Calculated properties

r²SCAN run on RbCaI₃ in Cmcm, #63 finished: formation energy = -1.8 eV/atom
r²SCAN run on Mg₁₁Cu₈Sn₅Sb₆ in C2, #5, wavelength: 555, thickness: 10 finished: lowest plasma energy Ep over electric-field directions = 2.88 eV, ratio of the second-largest to the largest principal plasma energy = 0.89
r2SCANh run on KAu₃S₂ in P3̄m1, #164 finished: magnetic moment per atom = 0.0 μB/atom
HSE06 run on Ba₂TaSbO₆ in R3, #146 finished: cell volume per atom = 16 Å³ per atom
r²SCAN run on Nb2O3BrCl3 in Pna21 finished: theoretical E_gap = 2.6 eV
r2SCAN+rVV10 run on nadorite (PbSbO₂Cl) finished: mass per unit volume = 7.10 g/cm3, formation energy ΔEcp relative to the most competing phases = -70 meV/atom, cohesive energy = 4.09 eV/atom [expt.: density 7.2 g/cm³ (nadorite)]
HSE06 run on BaPd₂S₄ in P2₁/m, #11 finished: theoretical E_gap = 1.8 eV
r²SCAN run on TlHF₂ in I4/mcm, #140 finished: formation energy = -1.8 eV/atom
r2SCAN+rVV10 run on barium triselenide in P4̄2₁m, #113 finished: mean effective mass m* of the heavier charge carrier = 2.02 m₀
r²SCAN run on cubic Laves phase HfZn₂ finished: maximum on-site magnetic moment = 0.62 μB, magnetization = 0.26 T, abs((N_↑ − N_↓)/(N_↑ + N_↓)) at EF = 4 %, energy gain of the FM state over the most stable alternative spin configuration = 37 meV per magnetic atom
GGA-PBEsol run on Zr2PdN in Cmcm finished: magnetic moment per atom = 0.0 μB/atom
perturbation theory (r2SCAN) run on hawleyite (cadmium monosulfide) finished: ε∞ used in AMSET = 5.5
r2SCAN with spin-orbit coupling run on Rb₂InSbO₃ in R3m, #160 finished: Rashba coupling strength αR at the bottom of the conduction band in r2SCAN = 0.11 eV Å, valence-band-edge valley splitting calculated with r²SCAN = 0.000 meV
r2SCAN, for the best-conducting or the mean polarisation run on BaPd₂P₂ in I4/mmm, #139, wavelength: 633, thickness: 10 (remark: above a zero of ε1 at 1.81 eV that is too damped to count) finished: ħω_p of the lowest plasmon (most conductive polarisation or polarisation average) = 12.32 eV
phonons alone in r2SCAN, at 300 K run on CaNiAl₂ in Cmcm, #63 finished: electronic mean free path ℓ at room temperature calculated with r²SCAN = 9.6 nm
r2SCAN+rVV10 run on ordered Cs₀.₅Rb₀.₅Cl in Fm3̄m, #225 finished: mass per unit volume = 3.77 g/cm3, formation energy ΔEcp relative to the most competing phases = 13 meV/atom, cohesive energy = 3.36 eV/atom
r²SCAN run on NaSn2As2 in R-3m finished: formation energy = -0.3 eV/atom
r²SCAN run on Y₂Ru₂I in R3̄m, #166 finished: theoretical E_gap = 0.0 eV
GGA-PBEsol run on SrCu₂Si₂ in I4/mmm, #139 finished: lowest principal resistivity ρ_min at room temperature (phonon scattering only) = 7.38 micro-ohm cm, resistivity anisotropy ρ_max/ρ_min = 1.54, resistivity due to phonon scattering at 77 K, calculated with Ziman's formula = 1.29 micro-ohm cm, phonon-limited temperature coefficient of resistivity α (300 K) = 0.38 % per K, electron momentum relaxation time at room temperature (Drude model) = 15.1 fs, plasma frequency (PBEsol) = 5.80 eV
r²SCAN run on SnBrF in Aem2 finished: formation energy = -1.6 eV/atom
r²SCAN run on tantalum oxide phosphate in Ama2, #40 finished: maximum electromechanical coupling coefficient k_t² = 41.7 %, maximum longitudinal piezoelectric strain coefficient = 26.5 pC/N, e33,max = 4.47 C/m², maximum effective transverse piezoelectric coefficient e31,f = 2.31 C/m², highest longitudinal piezoelectric g constant = 103.1 mV m/N, maximum piezoelectric energy-harvesting FOM (e31,f)²/(ε_0ε_r) = 22.9 GPa
G0W0 with spin-orbit coupling run on tetragonal barium carbodiimide finished: theoretical E_gap = 4.7 eV
r2SCAN+rVV10 run on K₂GeO₂ in P2₁2₁2₁, #19 finished: formation energy = -1.6 eV/atom
GGA-PBE run on Y2AlSi2 in Immm finished: cell volume per atom = 20 Å³ per atom [expt.: volume 20.17 Å³/atom (diffraction)]
r²SCAN run on Fe2PdCu in I4/mmm finished: cell volume per atom = 13 Å³ per atom
r2SCAN+rVV10 run on RbLuSn2O6 in C2/m finished: formation energy = -2.4 eV/atom
r2SCAN+rVV10 run on CsCl-type common salt finished: low-frequency dielectric constant = 12 [expt.: NaCl (Fm-3m): static permittivity 6.12 (298 K, DC)]
time-dependent LDA run on AgMg₂InS₄ in Cm, #8 finished: energy loss at the strongest EEL peak by time-dependent density functional theory = 15.9 eV
r²SCAN run on NaBaPdH₃ in P6₃/mmc, #194 finished: ω_max(Γ) without LO-TO splitting = 1564 1/cm, strongest IR peak intensity normalized to the sum of all IR intensities = 42 %, band strength A of the most intense infrared absorption = 1662 km/mol per formula unit, total IR intensity per unit volume = 41.16 km/mol per Å³
GGA-PBEsol run on Ti₂NbGaB₄ in P3m1, #156 finished: intrinsic resistivity at 300 K = 24 micro-ohm cm
r²SCAN run on Ca₆La₆O₃(BO₃)₈ in P6̄2m, #189 finished: mass per unit volume = 4.56 g/cm3, formation energy ΔEcp relative to the most competing phases = 46 meV/atom, cohesive energy = 6.70 eV/atom
r2SCAN+rVV10 run on NaSnSe2 in R-3m finished: magnetic moment per atom = 0.0 μB/atom